DFT results

BaVNiP2 (I-4m2) by MACE-MPA-0 (machine-learned potential) → VRH shear modulus G 42.55 GPa, polycrystalline Young's modulus (Hill) 107.6 GPa, elastic tensor component C11 134.9 GPa, elastic tensor component C12 40.15 GPa, elastic tensor component C13 55.67 GPa, elastic tensor component C33 111.4 GPa
Au₂Nb (Fd3̄m) by PET-OMat-S (machine-learned potential) → K0 147 GPa
GaPd₆Ca₂ (C2/m), +2% [100] uniaxial strain, lateral dimensions fixed by r2SCAN+rVV10 → theoretical bandgap 0.0 eV
V₂Ti₂SSe₇ (P3m1) by r2SCAN+D3(BJ) → mean atomic volume 21 Å³ per atom
ZrTa3 (Fm-3m), on the lattice of TiTa3 by DFT-PBEsol → K0 220 GPa
La3CuSnSe7 (P63), +2% biaxial strain in the (0001) plane by DFT-r2SCAN → ε⊥ (normal to the (0001) plane) -2.086 %
NbVSr₂O₆ (C2/m), FM ordering by DFT-PBEsol → DOS near EF (about ±0.4 eV) 0.346 states/eV per atom
Tl₃AuTi₄ (P4/mmm) by SevenNet-l3i5 (machine-learned potential) (remark: doubtful: it relaxed to a cell whose proportions differ from the given one's by over 8%) → formation energy 0.0 eV atom⁻¹
VF₄ (P2₁/c), ferromagnetic (001) sheets with alternating magnetization by HSE06+D3(BJ) → theoretical minimum direct band gap 4.018 eV, maximum spin magnetic moment on a single atom 0.988 μB
NiCo₂W (I4̄m2) by DFT-PBEsol → mean atomic volume 11 Å³ per atom
NaV2S2O (P4/mmm) by r2SCAN+D3(BJ)-ATM → formation energy -1.7 eV atom⁻¹
PbHg3STe3 (Pmm2) by DFT-PBEsol → hole eff. mass (directional harmonic avg.) 1.407 mₑ
H4FeO2Br2 (C2/m), spins up-up-down-down by DFT-r2SCAN → net magnetization 0.0 Bohr magnetons per atom
TiCo4Cu (F-43m) by DFT (LDA) (remark: doubtful) → net magnetization 0.6 Bohr magnetons per atom
GaSc₃ (Pm3̄m) by optPBE-vdW → K0 64 GPa
AlB4P3As2 (R3m) by PET-MAD-S 1.6 (machine-learned potential) → lowest zone-center optical phonon frequency (negative if imaginary) 91.84 cm⁻¹
SnZn₂Pt (P6₃/mmc) by r2SCAN+rVV10 (remark: doubtful: the k-mesh, or the interpolation on it, may be too coarse) → DOS near EF (about ±0.2 eV) 0.211 states/eV per atom
Zn2V2O7 (C2/c) by DFT-r2SCAN → theoretical lowest unoccupied minus highest occupied band energy on the Brillouin-zone sampling grid (can exceed the band gap, 0 if smaller than 0.1 eV) 2.62 eV
Sc₃YSb₃Te (Imma) by DFT-PBEsol → DOS near EF (about ±0.4 eV) 0.353 states/eV per atom, energy relative to the ordered Amm2 structure 14.97 meV/atom
CuGaSi2O6 (R3) by SevenNet-l3i5 (machine-learned potential) → VRH shear modulus G 64.06 GPa, polycrystalline Young's modulus (Hill) 170.2 GPa, elastic tensor component C11 362.6 GPa, elastic tensor component C12 146.2 GPa, elastic tensor component C13 67.72 GPa, elastic tensor component C33 248.3 GPa
kesterite SnZnCu₂Se₄ by DFT-PBEsol → mean atomic volume 23 Å³ per atom [measured: SnZnCu2Se4 (I-42m): volume 22.93 Å³/atom (diffraction)]
RuBaF₆ (R3̄m) by DFT-r2SCAN → maximum spin magnetic moment on a single atom 1.628 μB
β-quartz SiO₂, +2.4% [0001] uniaxial strain, lateral dimensions fixed by DFT-HSE06 → theoretical minimum direct band gap 7.520 eV, E_strain 5.071 meV/atom, σ (uniaxial, tension positive) 4.979 GPa [measured: unstrained SiO2 (P42/mnm): optical gap 8.75 eV (single crystal, 290 K, optical absorption threshold)]
Cu₈W (I4/mmm) by PET-OMat-S (machine-learned potential) → mean atomic volume 12 Å³ per atom
Fe7Sn7F34 (C2/m), on the lattice of Fe7Pb7F34 by r2SCAN+rVV10 → maximum spin magnetic moment on a single atom 4.095 μB
LiCN (Pnma), +1.2% shear, axes [001] and [010] by LAK → theoretical bandgap 6.2 eV
SnNa₂MgS₄ (I4̄), lattice parameters set to MgNa₂SnSe₄ values by DFT-PBEsol → K0 15 GPa
NbKO₃ (Pm3̄m), uniaxial strain ∥ [001]: -0.5% by MACE-MPA-0 (machine-learned potential) → mean atomic volume 13 Å³ per atom [measured: unstrained NbKO3 (P4mm): volume 12.98 Å³/atom (diffraction)]
Ni₁₁Si₅ (Pm3̄m) by MS-PBEl → DOS near EF (about ±0.4 eV) 0.568 states/eV per atom
UIrGa5 (P4/mmm) by DFT-PBEsol → maximum spin magnetic moment on a single atom 1.578 μB
Ag2Zn5Al (I4/mmm), started as I4mm by DFT-PBEsol → DOS near EF (about ±0.2 eV) 0.314 states/eV per atom, energy relative to the I4/mmm phase 0.00 meV/atom
ZrBa₂S₂Te₂ (I4/mmm), uniaxial strain ∥ [001]: +1.5% by DFT-r2SCAN → theoretical bandgap 0.3 eV